r²SCAN+rVV10 gives K4CrAgAs3 (No. 11) a theoretical density of 3.45 g/cm3, an energy above the convex hull of competing phases of 32 meV atom⁻¹ and a cohesive energy (E_coh) of 2.66 eV/atom.

r2SCAN gives Sc6ZnGa (No. 225) a theoretical density of 3.98 g/cm3, an energy above the convex hull of competing phases of 74 meV atom⁻¹, a cohesive energy (E_coh) of 3.79 eV/atom and a density of states at the Fermi energy of 0.97 per eV per atom.

r2SCAN gives TaTeI (No. 160) a cell volume per atom of 28.9 Å^3/atom.

the learned potential PET-MAD, at its own relaxed structure and not DFT's gives CsTlF4 (No. 69) a MLFF-relaxed volume of 18.16 Å^3/atom, a MLIP formation energy of the MLIP-relaxed structure of -2.372 eV/atom and an energy above hull (E_hull) from relaxation with only a machine learning interatomic potential of 53 meV atom⁻¹.

PBE0 with 50% exact exchange gives SrB2O4 (P21/c) (share: 50) an energy gap Eg from PBE0 with a mixing parameter of 50% of 11.44 eV.

r²SCAN+U+rVV10 gives calcite-type CoCO3 a cell volume per atom of 9.2 Å^3/atom. Experimentally, CoCO3 (R-3c) has a volume of 9.39 Å³/atom (diffraction).

r2SCAN gives Lu3InB (No. 221) a formation energy from the elements of -0.41 eV/atom.

r2SCAN predicts that Ra2YPaO6 (No. 148) has a calculated bandgap energy of 3.87 eV.

r2SCAN gives SrRhAs (No. 198) a cell volume per atom of 23.2 Å^3/atom.

r2SCAN gives CsZr2N3 (I4/mmm) a theoretical density of 5.98 g/cm3 and an energy above the convex hull of competing phases of 22 meV atom⁻¹.

HSE06 gives BPO4 (No. 20) a net spin moment of 0.00 μB per atom.

r2SCAN gives Li2MgH4 (No. 74) a cell volume per atom of 9.8 Å^3/atom.

r2SCAN predicts that Sr2FePtO6 (No. 148) has a theoretical density of 7.15 g/cm3, an energy above the convex hull of competing phases of 36 meV atom⁻¹, a cohesive energy (E_coh) of 5.06 eV/atom and a density of states at the Fermi energy of 0.65 per eV per atom.

r2SCAN gives Rb2AgAuF8 (No. 69) a cell volume per atom of 18.6 Å^3/atom.

r2SCAN predicts that CsAu (No. 216) has a theoretical density of 4.08 g/cm3, an energy above the convex hull of competing phases of 208 meV atom⁻¹ and a cohesive energy (E_coh) of 2.21 eV/atom. Experimentally, CsAu (CsCl type, Pm-3m) has a density of 7.065 g/cm³.

r²SCAN+rVV10 gives B3 AgCl a theoretical density of 4.55 g/cm3 and a cohesive energy (E_coh) of 2.82 eV/atom. In experiments on AgCl (Fm-3m), the cohesive energy is 533.3 kJ/mol, or 2.7636 eV per atom (enthalpy of atomisation at 298 K). In experiments on AgCl (halite type, Fm-3m), the density is 5.55 g/cm³ (X-ray density).